First-principles data

With r2SCAN meta-GGA, we obtain for NiCuSb in P4/nmm a crystal density of 8.79 g/cc, an atomization energy per atom of 3.79 eV per atom and a N(E_F) of 0.542 per eV per atom. Calculations on scandium oxyiodide in Pmmn, no. 59 with r2SCAN meta-GGA yield a crystal density of 4.36 g/cc, a ΔE vs. competing phases of 20 meV/atom and an atomization energy per atom of 5.49 eV per atom. With r2SCAN meta-GGA, we obtain for lithium indium pyrophosphate in P21, no. 4 a formation enthalpy of -2.4 eV per atom. Calculations on K7Sr2P in P-3m1 with r2SCAN meta-GGA yield a V/N of 64 A^3/atom. With r2SCAN meta-GGA, we obtain for LiMg2In2 in Cmmm, no. 65 a formation enthalpy of -0.2 eV per atom. Calculations on CaMgZr2N4 in R-3m with r2SCAN, of the electrons alone, at long wavelengths yield a refraction index of 2.849 and a n_max − n_min of 0.357. Calculations on LuBi2ReO8 in P1 with r2SCAN meta-GGA yield a crystal density of 7.33 g/cc and an atomization energy per atom of 5.26 eV per atom. Calculations on ZnSc2Se4 in Pnma, no. 62 (gap: G0W0, wavelength: 589, thickness: 500) with G0W0 from r2SCAN yield a calculated target G0W0 bandgap for the scissors-shifted spectrum of 2.58 eV. Measurements on ZnSc2Se4 (Fd-3m) find a band gap of 1.33 eV (powder, band-to-band photoluminescence peak). With perturbation theory (r2SCAN), we obtain for γ-tritin tetranitride an electronic contribution to the dielectric constant as entered in AMSET of 7.3. Calculations on ZnSb2 in I4122, no. 98 with r2SCAN+rVV10 yield a crystal density of 6.27 g/cc, a ΔE vs. competing phases of 77 meV/atom, an atomization energy per atom of 2.40 eV per atom and a N(E_F) of 0.02 per eV per atom. Calculations on ScNiAs in F-43m, no. 216 with r2SCAN+rVV10 yield a static dielectric constant κ of 19. Calculations on BiAsTeSe2 in P3m1, no. 156 with r2SCAN+D4 yield a crystal density of 6.68 g/cc.